First-principles data

DFT-r2SCAN predicts that trigonal LaPdGa (P31m, #157) has a unit-cell edge length a of 7.293 Å and a lattice constant c of 4.235 Å.
DFT-r2SCAN gives Fe-langasite Ba3Fe3Si2NbO14 (remark: not the ground state) a maximum site-projected spin moment of 3.867 μ_B. Measurements on it find an ordered moment of 4.04 μB (for Fe, 1.5 K, neutron powder diffraction).
DFT-HSE06 gives the (11-20) surface of InAl3P2Sb2 (R3m) (4.2 Å film) a computed lowest direct bandgap of 2.487 eV.
DFT (LDA) gives the monoclinic KLiMgO2(110) surface (C2/m, #12) (d_slab = 9.5 Å) (remark: doubtful: it includes the strain energy of another functional's geometry) a surface energy γ of 1.4 J m-2.
DFT-PBEsol predicts that monoclinic MgPbSSe (C2/m, #12) (remark: doubtful) has an electron effective mass of 0.28 m₀.
PET-MAD-S 1.6 (machine-learned potential) predicts that Ca3AuIn3Ge2 (P-62m) has a mean atomic volume of 23 Å³ per atom.
optPBE-vdW predicts that a Sn-for-Ta substitution (Sn_Ta) in orthorhombic TaNb2Ge6 (C222, #21) (on 1 of 4 sublattice sites) has an electronic DOS in a window of about ±0.4 eV centered on the Fermi energy of 0.392 states/eV per atom.
EAM (force field) predicts that monoclinic TiPtAg (P2/m, #10) has a mean atomic volume of 16 Å³ per atom.
DFT-r2SCAN predicts that monoclinic Ba4PdRh7Cd4 (Cm, #8) has a ΔH_f of -0.2 eV per atom.
DFT-HSE06 predicts that a slab model of the (10-10) surface of Hf2Mn3Fe (with a thickness of about 12 Å, orientation given in the ordered crystal's own axes) has an electronic DOS in a window of about ±0.2 eV centered on the Fermi energy of 0.323 states/eV per atom, a spin polarisation near the Fermi level of 11.84 % and a maximum site-projected spin moment of 3.859 μ_B.
rVV10 predicts that tetragonal Cu2CrS4 (I-42m, #121) (remark: doubtful: the gap is so narrow that the bands may be inverted) has a directional harmonic mean hole mass ⟨1/m_h*⟩⁻¹ of 0.762 m₀.
DFT-PBEsol predicts that the (100) surface of Pd4AuIn (C2/m) (8.4 Å film) has a surface energy γ of 1.8 J m-2.
DFT-r2SCAN gives monoclinic Al4Se3STe2 (Cm, #8) a directional harmonic mean hole mass ⟨1/m_h*⟩⁻¹ of 1.601 m₀, a polycrystalline shear modulus in the Voigt-Reuss-Hill approximation of 20.24 GPa, an isotropic Young's modulus in the Voigt–Reuss–Hill (VRH) scheme of 48.95 GPa, an alloy formation enthalpy from the I41md parent compounds Al2Se2Te and Al2S2Te of 1.105 meV atom⁻¹, a ν_H of 0.209 and a polycrystalline longitudinal sound velocity of 3.836 km s⁻¹.
DFT-HSE06 predicts that the orthorhombic Nb2WTiO8(100) surface (Cmmm, #65) (d_slab = 6.8 Å) has an electronic DOS in a window of about ±0.2 eV centered on the Fermi energy of 0.238 states/eV per atom.
DFT-HSE06 gives a neutral Ni vacancy in Na2NiO2 (Cmc21) (30-atom cell, from the pure elements) (remark: doubtful: it includes the strain energy of another functional's geometry) a formation energy E_f of 4.4 eV.
PET-OMat-S (machine-learned potential) gives the (010) surface of SrLaCuTe3 (P21/m) (8.7 Å film) a surface energy γ of 0.4 J m-2.